First-principles data

compound & symmetry & case & functional & result & measured \\
\hline
Al$_{5}$C$_{3}$N & P6$_{3}$/mmc, No. 194 & NSP calculation & r2SCAN meta-GGA & formation energy per atom -0.49 eV/atom & - \\
Y$_{3}$GaS$_{6}$ & Cmc2$_{1}$, No. 36 & temperature: 300 & HSE06 hybrid DFT & c-axis lattice thermal conductivity at 300 K from the Boltzmann transport equation with HSE06 3.84 W m-1 K-1 & - \\
TiW2O8 & C2/c & - & r²SCAN+rVV10 & formation energy per atom -2.52 eV/atom & - \\
CaB$_{2}$C$_{6}$ & Fmm2, No. 42 & - & r²SCAN+rVV10 & net magnetic moment μ 0.00 μB per atom & - \\
ThIr2Si2 & P4/nmm & - & r2SCAN meta-GGA & ρ 12.89 g/cm³; energy above the lowest-energy combination of other phases -95 meV/atom; E$_{coh}$ 7.07 eV/atom; density of states at the Fermi level 0.53 per eV per atom & - \\
Co$_{2}$FeSi & Fm-3m, No. 225 & - & Meep, on r²SCAN & WGP ER (λ = 365 nm) 31.0 dB; transmittance of the wire-grid polariser at a wavelength of 365 nm 66 % & - \\
NaSrHfTaO6 & Pc & - & r2SCAN meta-GGA & ρ 7.34 g/cm³; energy above the lowest-energy combination of other phases -3 meV/atom; E$_{coh}$ 6.70 eV/atom & - \\
Cu$_{8}$In & P-31m, No. 162 & (2-1-11)-oriented surface & r2SCAN meta-GGA & WF 4.74 eV & - \\
β-gallium sesquioxide & C2/m, No. 12 & - & Slack's formula on r²SCAN's elastic constants & κ$_{lat}$ at 300 K from Slack's equation 8.96 W m-1 K-1 & thermal conductivity 21 W/(m K) (β) \\
CuC$_{2}$NH$_{5}$I & C2/c, No. 15 & - & HSE06+D3 & cell volume per atom 11.4 Å³ per atom & volume 12.18 Å³/atom (150 K, diffraction) \\
BaNb$_{8}$O$_{14}$ & Pbam, No. 55 & - & r²SCAN's bands fitted to HSE06's (with spin-orbit coupling) & HSE06+SOC band gap of the bands used 0.87 eV & - \\
Hf$_{2}$TcIr & Fm-3m, No. 225 & - & r2SCAN meta-GGA & shear modulus 114 GPa; E-modulus 291 GPa & - \\
Cs$_{2}$TaCl$_{4}$F$_{2}$ & C2/m, No. 12 & - & r²SCAN+rVV10 & bulk modulus K 13 GPa & - \\
D022 niobium trialuminide & - & (112)-oriented surface & r²SCAN+rVV10 & WF 4.36 eV & - \\
TiGeO4 & Cmmm & (110) surface & r2SCAN meta-GGA & surface energy σ 1.05 J/m^2 & - \\
Mg$_{3}$Ag$_{3}$Ga$_{8}$ & Immm, No. 71 & - & r2SCAN meta-GGA & electron-phonon resistivity at 300 K 17.9 μΩ-cm & - \\
Y$_{4}$Ni$_{3}$Al$_{16}$ & P4/mmm, No. 123 & - & r2SCAN meta-GGA & cell volume per atom 17.5 Å³ per atom & - \\
cubic strontium metagermanate & - & (211)-oriented surface & r2SCAN meta-GGA & IP 6.52 eV & - \\
RuAsTe & P21/c & - & HSE06 hybrid DFT & cell volume per atom 19.5 Å³ per atom & - \\
BaPtBi & P-6m2, No. 187 & - & DFT (PBEsol) & cell volume per atom 30.2 Å³ per atom & - \\
chalcopyrite ZnSiAs2 & I-42d & temperature: 300, grain: 20, mass of: Zn, mass: 24.3 & Boltzmann equation in r²SCAN+rVV10, with Zn's mass set to 24.3 & orientation-averaged phonon thermal conductivity at 300 K from the Boltzmann transport equation using r²SCAN and a modified mass for one element 52.73 W m-1 K-1; maximum directional κ$_{L}$ at 300 K from the r2SCAN phonon Boltzmann transport equation with one element's mass modified 53.39 W m-1 K-1; lattice thermal conductivity along the least conductive direction at 300 K (BTE, r2SCAN, one element's atomic mass modified) 51.39 W m-1 K-1; ratio of κ$_{ph}$ along the most conductive direction to that along the least conductive at 300 K with one element assigned a different mass (Boltzmann transport, r²SCAN meta-GGA) 1.04; direction-averaged κ$_{L}$ at 300 K without isotope scattering (r2SCAN phonon BTE, modified atomic mass for one element) 53.33 W m-1 K-1; mean relative phonon linewidth at 300 K (BTE, r2SCAN, one element's mass changed) 0.40 % & - \\
Na$_{6}$GaGe$_{2}$ & R-3m, No. 166 & (01-15)-oriented surface & r²SCAN+rVV10 & WF 2.67 eV & - \\
Sc3IrO & Cmcm & (132) surface & r2SCAN meta-GGA & surface energy σ 1.41 J/m^2 & - \\
Nb$_{3}$Ga$_{2}$ & P4/mbm, No. 127 & - & r2SCAN meta-GGA & ρ 8.30 g/cm³; energy above the lowest-energy combination of other phases -34 meV/atom; E$_{coh}$ 5.44 eV/atom; density of states at the Fermi level 0.37 per eV per atom & - \\
monoclinic ScOF & P21/c & - & PBE0 & formation energy per atom -3.96 eV/atom & - \\
Ba3Ru2O7 & I4/mmm & - & r2SCAN meta-GGA & ρ 6.98 g/cm³; energy above the lowest-energy combination of other phases 10 meV/atom; E$_{coh}$ 5.39 eV/atom; density of states at the Fermi level 0.17 per eV per atom & - \\
Nb$_{3}$Mo$_{2}$ & I4/mmm, No. 139 & - & r²SCAN+rVV10 & bulk modulus K 217 GPa & - \\
Lu$_{2}$MnTiO$_{6}$ & P2$_{1}$/c, No. 14 & - & Boltzmann equation in r²SCAN+U & κ$_{C}$/(κ$_{P}$ + κ$_{C}$) at T = 300 K (r2SCAN+U phonon BTE) 23.77 %; mode-averaged phonon linewidth normalized by frequency at 300 K in r2SCAN with a Hubbard U correction 4.7 % & - \\
Mg$_{2}$RuSi & P6$_{3}$/mmc, No. 194 & - & r²SCAN+rVV10 & bulk modulus K 101 GPa & - \\
IrSb$_{2}$ & P2$_{1}$/c, No. 14 & - & r2SCAN meta-GGA & m*$_{e}$ along the lightest axis 0.40 m_e; maximum directional electron effective mass 1.47 m_e; energy of the next band above the CBM at the same k-point, relative to the CBM 0.98 eV; smallest vertical gap to the next band up among states near the conduction band edge 0.00 eV; splitting between the spin-up and spin-down conduction band minima 0.00 eV; smallest principal effective mass of holes 0.18 m_e & - \\
Pb$_{2}$ZrS$_{4}$ & Pbam, No. 55 & - & r2SCAN meta-GGA & net magnetic moment μ 0.00 μB per atom & - \\
CoPSe (cobalt phosphoselenide) & Pbca, No. 61 & - & r²SCAN+rVV10 & shear modulus 116 GPa; E-modulus 275 GPa & - \\